Computed values

r²SCAN gives Ag2MgSiTeSe3 (No. 8) a volume of 27 Å^3/atom. HSEsol predicts that AgIn3Sb2Te2 (No. 115) has a volume of 33 Å^3/atom. r²SCAN+U predicts that Sm2V2O7 (No. 227) has a volume of 12 Å^3/atom. r²SCAN+rVV10 gives Bi3SbSe6 (No. 160) a volume of 29 Å^3/atom. r²SCAN predicts that BaAuP (No. 194) has a volume of 26 Å^3/atom. r²SCAN predicts that vanadium arsenide (No. 63) has a volume of 16 Å^3/atom. r²SCAN gives CaRh2Ge2 (No. 139) a volume of 18 Å^3/atom. r²SCAN predicts that AgZnGaS3 (C222) has a volume of 21 Å^3/atom. r²SCAN gives ZrV2H4 (No. 88) a volume of 8 Å^3/atom. HSE gives Ca3BiI3 (No. 221) a volume of 38 Å^3/atom. vdW-DF-cx gives WRu3 (P63/mmc) a volume of 14 Å^3/atom. GGA-PBEsol gives BaLaSn (I4/mmm) a volume of 38 Å^3/atom. r²SCAN predicts that UMn (Fd-3m) has a volume of 17 Å^3/atom. r²SCANh gives baddeleyite-type NbON (P21/c) a volume of 11 Å^3/atom. Experiment gives NbON (P21/c) a volume of 10.65 Å³/atom (diffraction). r²SCAN+rVV10 predicts that As2Te2S (No. 166) has a volume of 26 Å^3/atom. HSE gives CaTaO2N (Pmc21) a volume of 12 Å^3/atom. GGA-PBEsol gives ScZr3N4 (No. 221) a volume of 12 Å^3/atom. HSE gives ordered AlSb0.5P0.5 (No. 115) a volume of 25 Å^3/atom. r²SCAN predicts that Cu6TaNbSe8 (F-43m) has a volume of 23 Å^3/atom. r²SCAN gives Li2ThPd5 (No. 139) a volume of 16 Å^3/atom. r²SCAN predicts that Pt8Si2B (No. 12) has a volume of 15 Å^3/atom. r²SCAN+rVV10 gives BaLa2PdO5 (No. 127) a volume of 15 Å^3/atom. HSE gives rock-salt gallium nitride a volume of 9 Å^3/atom. As measured, GaN (P63mc) has a volume of 11.52 Å³/atom (diffraction). r²SCAN gives C36 MgNi2 (P63/mmc) a volume of 13 Å^3/atom. In experiments on it, the volume is 13.29 Å³/atom (diffraction).